Computed values

Cs<sub>3</sub>NaAu<sub>2</sub>AsP [Pm, no. 6] by r2SCAN meta-GGA => hole effective mass (harmonic mean over directions) 0.734 m_e
Y<sub>6</sub>Zn<sub>3</sub>AlGa<sub>2</sub> [Immm, no. 71] by PET-OMat-S (machine-learned potential) => lowest q = 0 optical phonon frequency ν<sub>opt</sub> (minus sign if imaginary) 57.31 1/cm
La<sub>2</sub>Al<sub>3</sub>Ge [P-6m2, no. 187], in the unit cell of Sr<sub>2</sub>Al<sub>3</sub>Ge by optB86b-vdW => calculated bandgap energy 0.0 eV
α-stannous sulfide [Pnma, no. 62], uniaxially strained by +2% along [001] by PET-OMat-S (machine-learned potential) => strain energy 0.194 meV/atom, longitudinal stress in uniaxial tension (+) or compression (−) 0.150 GPa
Ti3Cu [Fm-3m] by r2SCAN meta-GGA => spin polarization around the Fermi energy -23.12 %
Mg<sub>2</sub>Hg<sub>2</sub>RhNi [C2, no. 5] by DFT-LDA => formation energy -0.2 eV atom⁻¹
Na2AgAsO4 [I-4] by r²SCAN+D3(BJ) => m<sub>e</sub>* 0.41 m_e
dimercury diiodide [Cmme, no. 67] by optB86b-vdW (remark: without LO-TO splitting) => highest optical phonon frequency at Γ 123 1/cm [observed: HgI (I4/mmm): highest zone-centre phonon 194 cm⁻¹ (Raman and infrared spectroscopy)]
Hf<sub>3</sub>Zr<sub>2</sub>TiAu<sub>3</sub>Cu<sub>3</sub> [Cmm2, no. 35] by vdW-DF-cx (remark: doubtful: it includes the strain energy of another functional's geometry) => formation energy -0.4 eV atom⁻¹
Ca<sub>2</sub>Al<sub>3</sub> [Immm, no. 71] by HISS => calculated bandgap energy 0.0 eV
ordered Cd<sub>0.2</sub>Zn<sub>0.8</sub>Se [R3m, no. 160] by PET-MAD-S 1.6 (machine-learned potential) => lowest q = 0 optical phonon frequency ν<sub>opt</sub> (minus sign if imaginary) 30.88 1/cm
silver aluminium diselenide [P-4m2, no. 115], ε<sub>biax</sub> = +2.4% in the (001) plane by M06-SX => calculated smallest valence-to-conduction band gap at the same k-point 1.895 eV [observed: unstrained AgAlSe2 (chalcopyrite, I-42d): band gap 2.55 eV]
CaPd<sub>3</sub>B [P4mm, no. 99] by HSE06 hybrid DFT => bulk modulus B<sub>0</sub> 127 GPa
Zr<sub>5</sub>TiN<sub>6</sub> [P-3m1, no. 164] by r²SCAN+rVV10 => density of states within about 0.4 eV of the Fermi energy 0.345 states/eV per atom
Ba<sub>3</sub>BeN<sub>2</sub>O [P4/mmm, no. 123] by DFT (PBEsol) (remark: without LO-TO splitting) => highest optical phonon frequency at Γ 1183 1/cm
ordered AlAs<sub>0.25</sub>Sb<sub>0.75</sub> [R3m, no. 160], in the unit cell of Ga<sub>4</sub>AsSb<sub>3</sub> by r2SCAN meta-GGA => average nearest-neighbor distance 2.577 Å, average distance from the Al site to its 4 nearest neighbors 2.610 Å